Calculated properties

Formula  Space group  Case  Method  Remark  Result  expt.
ordered Cd0.25Hg0.25Zn0.5Te  P3m1  -  DFT-LDA  -  directional harmonic mean hole mass ⟨1/mh*⟩⁻¹ 0.111 mₑ  -
SrPbCu2As2  P-3m1  -  HSE06 hybrid DFT  -  shear modulus (VRH average) 37.71 GPa; VRH Young's modulus 94.51 GPa; c11 133.0 GPa; c12 42.28 GPa; c13 38.24 GPa; c33 84.72 GPa  -
Zr3PtSe8  P-3m1  -  BEEF-vdW  -  cell volume per atom 27.1 A^3/atom  -
Mo2IrRh  P4/mmm  -  PET-MAD-S 1.6 (machine-learned potential)  -  incompressibility 248 GPa  -
KYPo2  P63/mmc  -  r2SCAN meta-GGA  -  crystallographic density Dx 5.902 g/cm3; average nearest-neighbor distance ⟨dNN⟩ 3.292 Å; cell length a 4.584 Å; unit-cell edge length c 16.89 Å; avg. NN distance at the Y site (6 neighbors) 3.190 Å  -
Zr3PdPt2Zn3In3  Imm2  -  vdW-DF2  -  electronic DOS in a window of about ±0.4 eV centered on the Fermi energy 0.440 states/eV per atom  -
YTlSnI6  P312  -  r2SCAN+SOC  -  directional harmonic mean hole mass ⟨1/mh*⟩⁻¹ 2.161 mₑ  -
Mg4Rh3Ni  R-3m  -  DFT (PBEsol)  -  intrinsic resistivity at 300 K 5.4 micro-ohm cm  -
Li2CaI4  C2/m  -  DFT (PBEsol)  -  incompressibility 12 GPa  -
VSn  P2_13  -  r2SCAN meta-GGA  -  crystallographic density Dx 7.971 g/cm3; average nearest-neighbor distance ⟨dNN⟩ 2.649 Å; cell length a 5.209 Å; shortest Sn nearest-neighbor distance 2.649 Å  -
Cs4CuAg3Po4  I-42m  -  PBEsol0  doubtful: it includes the strain energy of another functional's geometry  mixing energy relative to CsAgPo and CsCuPo in the P4/nmm structure 4.936 meV per atom  -
GdAgTe2  P-42_1m  -  DFT (PBEsol)  -  calculated band-gap energy 0.72 eV  -
ordered Hg0.25Zn0.75S0.25Te0.75  P3m1  -  r2SCAN meta-GGA  -  formation energy -0.49 eV/atom  -
Tl2TeSeO6F2  Pm  -  r2SCAN+D3(BJ)  -  cell volume per atom 16.5 A^3/atom  -
RbMgP  P4/nmm  -  PET-MAD-S 1.6 (machine-learned potential)  -  softest optical mode frequency at q = 0 (negative if unstable) 73.26 cm^-1  -
Ca2Co3Ag  R-3m  -  HSE06 hybrid DFT  -  formation energy -0.07 eV/atom  -
ordered ZrMoAl0.75Ga0.25  Amm2  -  PET-OMAD-S (machine-learned potential)  -  cell volume per atom 17.7 A^3/atom  -
hcp Ba  -  -  PET-OMAD-S (machine-learned potential)  -  c44 4.79 GPa; ν_VRH 0.230; speed of sound (longitudinal, polycrystalline) 1.783 km/s; speed of sound (shear waves, polycrystal) 1.056 km/s; θD^el 89.76 K  Ba (A2, Im-3m): Poisson's ratio = 0.28 (298 K); Ba (Im-3m): longitudinal speed of sound = 2.16 km/s, Debye temperature = 110 K (compiled low-temperature limit); Ba (W type (bcc), Im-3m): transverse speed of sound = 1160 m/s
Zr3AgZn2  P4mm  -  r2SCAN meta-GGA  -  c-axis resistivity scaling figure of merit (ρ0λ) 31.18 10⁻¹⁶ Ω m²  -
LiScIrSb  F-43m  -  DFT (PBEsol)  -  directional harmonic mean hole mass ⟨1/mh*⟩⁻¹ 0.333 mₑ; shear modulus (VRH average) 68.52 GPa; VRH Young's modulus 175.3 GPa; c11 187.1 GPa; c12 104.6 GPa  -
Al3N2P  Imm2  -0.8% biaxial strain parallel to (001)  DFT-LDA  -  cell volume per atom 12.7 A^3/atom  -
ordered SrTa0.5Nb0.5F7  Pm  -  r2SCANh  -  calculated minimum direct band gap 6.546 eV  -
LiO  P4_2/mnm  -2% biaxial strain parallel to (001)  RS-DDH  -  calculated band-gap energy 7.64 eV  unstrained LiO (P63/mmc): optical gap = 3.0 eV (powder, 295 K, UV/Vis diffuse reflectance)
Sn3S4Se2  P3m1  -  DFT-LDA  doubtful: it includes the strain energy of another functional's geometry  formation energy -0.45 eV/atom  -